Simulation summary

formula; symmetry; case; functional; result; experiment
(110)-oriented ZnNi5Fe4 surface; Pmmm; slab: large; r2SCAN; "C adsorption energy (r2SCAN) 2.36 eV; O adsorption energy (r2SCAN) -0.76 eV; E_ads(C) − E_ads(O) (r2SCAN) 3.12 eV"; -
Mg5O6H2; P-3m1; -; HSE06; theoretical min. direct gap 6.01 eV; -
(001)-oriented RhTa2Hf2 surface; I4/mmm; -; r2SCAN; γ_surf 2.0 J m-2; -
(010)-oriented ZnNaGe surface; Imm2; slab: large; the study of adsorption in BEEF-vdW (on RPBE's structures); standard deviation of the hydrogen adsorption energy over the BEEF-vdW ensemble 0.07 eV; -
SbAsSe3; Pnma; -; r2SCAN+D3; layer exfoliation energy 24.0 meV/Å²; -
SnTi7Zn8N16; P1; -; r2SCANh; ΔE_f -1.0 eV per atom; -
Ga2Cu3CaSb2O12; Pn-3; -; r2SCAN; bulk modulus K 208 GPa; -
ordered Mg0.5Cd0.5S; P-4m2; carbon at the sulfur position; r2SCAN, against HSE06's band edges; "donor CTL below the CB minimum 2.21 eV; acceptor level above the VBM 1.71 eV"; -
BiTe; P-3m1; -; r2SCAN+D4; ΔE_f -0.2 eV per atom; formation enthalpy -34 kJ/mol (298 K, EMF of concentration cells)
Al2FeVHf2; Cmcm; -; r2SCAN; bulk modulus K 125 GPa; -
Ga16Ru7Sc6; Fm-3m; -; r2SCAN+rVV10; "area-weighted mean surface energy from the Wulff construction 1.71 J m-2; flatness of the equilibrium crystal habit 1; Wulff shape elongation 1; Wulff shape sphericity Ψ 0.97; formation energy of a 5-nanometer particle -0.354 eV per atom"; -
SO2F2; P41212; -; HSE06; theoretical min. direct gap 8.36 eV; -